DFT results

Formula & Symmetry & Case & Theory & Remark & Volume [Å³ per atom] & observed \\
\hline
Ca$_2$YS$_3$ & #164 & [0001] axis strained uniaxially by -3% & r2SCAN+D3(BJ) & - & 21.6 & - \\
AgHSe & #39 & +2% isotropic strain within the (100) plane & r2SCAN+D3(BJ) & - & 20.4 & - \\
BaLiP & #194 & - & HSE06 & - & 25.4 & - \\
La$_2$RhGa & #123 & - & PBEsol & - & 23.6 & - \\
InGaAsSb & #9 & - & HSE06 & - & 28.5 & - \\
LaSF & #166 & - & PBEsol+D3(BJ) & - & 22.0 & LaSF (P4/nmm): volume 18.96 Å³/atom (diffraction) \\
HP-Bi$_2$O$_3$ & #159 & - & CHGNet 0.3.0 (machine-learned potential) & - & 16.9 & Bi2O3 (P-421c): volume 16.91 Å³/atom (diffraction) \\
Pd2PtAu & P4/mmm & - & LDA & - & 14.9 & - \\
L12 Cu$_3$Al & - & - & HSE06 & - & 12.5 & - \\
K$_3$ZnF$_6$ & #2 & +1.5% isotropic strain within the (001) plane & r2SCAN+D3(BJ) & - & 16.1 & - \\
MgHgTh$_2$N$_4$ & #25 & - & PBEsol & - & 15.9 & - \\
Na2BrCl & P4/nmm & 4 + 4 superlattice & PET-OMAD-S+D3(BJ) (machine-learned potential) & - & 22.8 & - \\
MgSc2In & Fm-3m & - & r2SCAN & - & 22.3 & - \\
In2Ga2Se3Te & Cm & - & LDA & - & 27.3 & - \\
InFeB2O6 & R-3 & -2% uniaxial strain along [11-20] & PBEsol & not the ground state & 9.7 & - \\
YRu2Si2 & Fmmm & - & HSE06 & - & 16.4 & - \\
Cd2ZnSe3 & Imm2 & - & mBEEF & - & 27.1 & - \\
SnGeSeTe & #160 & +3% isotropic strain within the (0001) plane & PET-OMAD-S (machine-learned potential) & - & 26.9 & - \\
Be$_2$Zr & #191 & - & PBEsol & - & 13.3 & - \\
Na$_2$MnSnS$_4$ & #82 & +1% isotropic strain within the (001) plane & HSE06 & - & 25.9 & - \\
Ca$_3$AgSn$_2$ & #123 & - & r2SCAN+SOC & - & 27.0 & - \\
CuSn & #191 & - & AM05 & - & 18.7 & CuSn (P63/mmc): volume 19.33 Å³/atom (diffraction) \\
LaPd3Au2 & P6/mmm & - & r2SCAN+SOC & - & 19.4 & - \\
Cu$_6$BSn$_2$ & #225 & - & PBEsol & - & 13.4 & - \\